First-principles data

## AgAsSe2 (space group R-3m, #166)
BLYP results
heat of formation: -0.01 eV/atom
measured: AgAsSe2 (phase not stated): formation enthalpy = -54.4 kJ/mol (298 K, EMF)

## GaBr3 (space group P2_1/c, #14)
r2SCAN+D3 results
heat of formation: -0.92 eV/atom
measured: GaBr3 (phase not stated): formation enthalpy = -386.6 kJ/mol, or -1.002 eV/atom (298 K)

## malayaite (CaSnSiO5)
HSEsol results
heat of formation: -2.68 eV/atom

## KB3O5 (space group P21/c)
r2SCANh results
heat of formation: -2.61 eV/atom
measured: K2B6O10 (phase not stated): formation enthalpy = -1107.4 kcal/mol, or -2.6679 eV/atom (polycrystal, 298 K, solution calorimetry)

## NbBr5 (space group P-1)
rev-vdW-DF2 results
heat of formation: -0.88 eV/atom
measured: NbBr5 (monoclinic): formation enthalpy = -556 kJ/mol, or -0.96 eV/atom (298 K)

## laurite (RuS2)
BLYP results
heat of formation: -0.45 eV/atom
measured: formation enthalpy = -47 kcal/mol (298 K)

## rock-salt BaS (space group Fm-3m)
PBE0 results
heat of formation: -2.35 eV/atom
measured: formation enthalpy = -460 kJ/mol (298 K, tabulated standard enthalpy)

## tetragonal TlSe (space group I4/mcm)
DFT-PBEsol results
heat of formation: -0.25 eV/atom
measured: formation enthalpy = -61.3 kJ/mol, or -0.318 eV/atom (298 K)

## fangite (Tl3AsS4)
BLYP results
remark: it relaxed far from the starting structure
heat of formation: -0.35 eV/atom

## SmScO3 (space group Pnma, #62)
BLYP results
heat of formation: -3.63 eV/atom

## D024 TiPd3 (space group P63/mmc)
r2SCAN+rVV10 results
heat of formation: -0.67 eV/atom
measured: formation enthalpy = -260 kJ/mol, or -0.6737 eV/atom (powder, direct synthesis calorimetry)

## orpiment (As2S3)
HSE06+D3 results
heat of formation: -0.15 eV/atom
measured: formation enthalpy = -96.2 kJ/mol (orpiment, 298.15 K)

## full-Heusler Pd2MnSn
LAK results
heat of formation: -0.43 eV/atom

## chalcopyrite AgAlSe2
DFT-HSE06 results
heat of formation: -0.77 eV/atom

## Mn2Mo3O8 (space group P6_3mc, #186)
PBE+U results
remark: it relaxed far from the starting structure
heat of formation: -2.01 eV/atom

## CaC2-type BaC2
revTPSS results
heat of formation: -0.04 eV/atom
measured: formation enthalpy = -17.7 kcal/mol (298 K)

## ZnSe
HSEsol results
heat of formation: -0.86 eV/atom
measured: formation enthalpy = -163 kJ/mol, or -0.846 eV/atom

## YbAl2 (space group Fd-3m)
MS2 results
heat of formation: -0.47 eV/atom

## Ni3Ti-type ZrPd3
BEEF-vdW, with its ensemble's spread results
heat of formation: -0.79 eV/atom
measured: formation enthalpy = -338 kJ/mol

## rock-salt ScN (space group Fm-3m, #225)
revPBE results
heat of formation: -1.75 eV/atom
measured: formation enthalpy = -297.9 kJ/mol (NaCl type, 298 K)

## cubic PbF2
optB88-vdW results
heat of formation: -2.53 eV/atom
measured: formation enthalpy = -676.13 kJ/mol (beta)

## tetragonal CsO2 (space group I4/mmm)
MACE-MPA-0 (a learned potential that was trained on PBE), at its own relaxed structure and not DFT's results
heat of formation: -0.81 eV/atom
measured: formation enthalpy = -286.2 kJ/mol, or -0.9888 eV/atom (single crystal, 298 K)

## orthorhombic OsB2 (space group Pmmn, #59)
DFT-PBE results
heat of formation: -0.21 eV/atom

## TlInP2Se6 (space group P-1, #2)
AM05 results
remark: it relaxed far from the starting structure
heat of formation: -0.29 eV/atom